Compound; Symmetry; Case; Method; Calculated band gap [eV]; experiment
tetragonal potassium azide; -; -; DFT (LDA); 4.11; -
orthorhombic BaSr2CaTe4; #65; -; hybrid DFT (HSE06); 2.32; -
Mg5S4Te; I-4m2; +2% biaxial strain in the (001) plane, other dimensions held; hybrid DFT (HSE06); 2.53; -
tetragonal CaRhNiSi2; #119; -; hybrid DFT (HSE06); 0.00; -
rhombohedral zirconium disulphide; #166; at 1.5 GPa; HSEsol; 1.22; ZrS2 (1T, P-3m1) at ambient pressure: band gap 1.7 eV
rhombohedral LaCeNi2O6; #155; -; DFT (LDA); 0.00; -
orthorhombic La2ZrTaGe2; #71; on the lattice of La2HfZrGe2; DFT-PBEsol; 0.00; -
trigonal HgCdSTe; #156; -; hybrid DFT (HSE06); 0.35; -
AlBN2; Pmc21; -2.4% biaxial strain in the (100) plane; hybrid DFT (HSE06); 6.02; -
rhombohedral Zn3Ga2O6; #160; -; RS-DDH; 3.45; -
Pb3O4; Pbam; +1.5% biaxial strain in the (100) plane; DFT-PBEsol; 0.86; Pb3O4 (P42/mbc): band gap 2.1 eV (n-type)
orthorhombic Sr2AuZn; #38; -; hybrid DFT (HSE06); 0.00; -
tetragonal dilithium oxide; #136; -1.5% uniaxial strain along [100]; HSE12s; 5.51; unstrained Li2O (Fm-3m): optical gap 6.6 eV (optical absorption)
YScV2O8; I-4; -; DD-r²SCANH; 4.62; -
VPd2; Immm; -; hybrid DFT (HSE06); 0.00; -
orthorhombic Cd2MgSeTe2; #44; -; HISS+SOC; 1.90; -